Simulation summary

compound  symmetry  system  functional  remark  result  lab value
yttrium tungsten platinum phosphide (Y₁₅WPt₁₆P₁₆)  Fmm2, orthorhombic  -  r2SCAN  the magnetic order is undecided  total magnetic moment per atom 0.02 μ_B/atom  -
ordered GeSe₀.₅S₀.₅  P2₁/m, monoclinic  -  an optimally tuned hybrid with spin-orbit coupling  -  calculated band gap Eg 1.57 eV  GeSe0.5S0.5 (alloy, Pnma): band gap = 1.28 eV (optical absorption)
Mg₃SeS₂  Cc, monoclinic  -  r2SCAN  -  calculated density 2.51 g cm⁻³; decomposition energy ΔEd (compound minus competing phases) 27 meV per atom; cohesive energy Ec 3.84 eV atom⁻¹  -
Li₂GeTe₃  Cmc2₁, orthorhombic  -  HSE06  -  calculated minimum direct band gap 1.84 eV; calculated band gap including spin-orbit coupling 1.26 eV  -
TiAs  P63/mmc  -  r2SCAN  -  surface energy of the most stable facet and termination 1.16 J/m2  -
NaCl-type neodymium monobismuthide  -  (100) surface plane  RPBE  -  E_ads(H) from RPBE 0.78 eV  -
calcium nickel arsenide (CaNi₂As₂)  I4/mmm, tetragonal  (001) surface plane, NM calculation  r2SCAN+rVV10  -  surface energy σ 1.08 J/m2  -
Pt2Sn3  P63/mmc  -  r2SCAN  -  calculated density 11.48 g cm⁻³; decomposition energy ΔEd (compound minus competing phases) -6 meV per atom; cohesive energy Ec 4.74 eV atom⁻¹; Fermi-level density of states 0.30 per eV per atom  -